DFT results

Task: estimate the PET-OMat-S (machine-learned potential) result for NiPt3Ge2Si2 in #6 (+3% biaxial strain in the (100) plane).
Answer: volume 15.9 Å³/atom

Task: estimate the SevenNet-0 (machine-learned potential) result for ordered Sn0.5Si0.5O2 in #9.
Answer: ΔH_f -2.07 eV per atom

Task: estimate the DFT-LDA result for In2SbCl in #187.
Answer: ΔH_f -0.27 eV per atom

Q: What does GW (G₀W₀@PBE) give for cubic potassium niobium oxide (+3% biaxial strain in the (001) plane)?
A: The calculated minimum direct band gap is 2.740 eV.

Task: estimate the DFT-LDA result for Cu3YLa2O6 in #12 (on the lattice of YIn2Cu3O6).
Answer: calculated bandgap energy 2.39 eV

Q: What does GGA-PBEsol give for Mo3NbC2N2 in #25?
A: The average DOS within approximately ±0.2 eV of the Fermi level is 0.217 states/eV per atom.

Task: estimate the GGA-PBE result for B3NP2 in #44 (+3% biaxial strain in the (100) plane).
Answer: directionally averaged hole effective mass (harmonic mean) 0.297 m_e

Q: What does PET-OMAD-S (machine-learned potential) give for SnCdHgSe2S2 in #5?
A: The ΔH_f is -0.36 eV per atom.

Task: estimate the GGA-PBEsol result for GaCuSTe in #160 (+2% uniaxial strain along [0001]) (remark: doubtful).
Answer: shortest center-to-vertex distance in the S coordination polyhedron 2.226 Å

Q: What does GGA-PBEsol give for ordered Ba0.5Sr0.5HfO3 in #123 (+0.8% uniaxial strain along [100])?
A: The cell parameter along the c axis is 8.237 Å, the crystallographic density D_x is 7.979 g cm⁻³, the nearest-neighbor distance averaged over all atoms is 2.226 Å, the shortest center-to-vertex distance in the Ba coordination polyhedron is 2.926 Å, the maximum first-shell Ba–neighbour separation r_max is 2.963 Å and the mean ε_trans is -0.147 %.

Task: estimate the PBE+D3(BJ) result for MoTaS3Se in #156.
Answer: cell parameter a 3.259 Å, cell parameter along the c axis 12.15 Å, crystallographic density D_x 6.715 g cm⁻³ and nearest-neighbor distance averaged over all atoms 2.454 Å

Task: estimate the DFT-LDA result for CuAu-I ordered In0.5Ga0.5As.
Answer: frequency of the lowest Γ-point optical mode (negative values denote imaginary frequencies) 55.88 cm⁻¹

Q: What does GGA-PBEsol give for GaAlPAs in R3m (+1% biaxial strain in the (11-20) plane) (remark: doubtful)?
A: The ⟨ε_∞⟩ is 10.65 and the direction-averaged n(0) is 3.264.

When SrTiO3 (Pm-3m) is measured, the volume is 11.85 Å³/atom (diffraction).
Q: What does GGA-PBE give for cubic STO?
A: The volume is 12.2 Å³/atom.

Task: estimate the GGA-PBEsol result for ordered Ta0.5Nb0.5Ru3 in #123 (-0.75% biaxial strain in the (100) plane).
Answer: cell parameter along the c axis 7.621 Å, crystallographic density D_x 12.87 g cm⁻³, nearest-neighbor distance averaged over all atoms 2.701 Å, shortest center-to-vertex distance in the Ru coordination polyhedron 2.701 Å, maximum first-shell Ru–neighbour separation r_max 2.730 Å and strain perpendicular to the (100) plane 0.824 %

Experiment gives unstrained SiO2 (phase not stated) a band gap of 9.0 eV (indirect).
Task: estimate the PW91 result for orthorhombic tridymite (silicon dioxide) in #20 (-1% biaxial strain in the (001) plane).
Answer: calculated bandgap energy 5.71 eV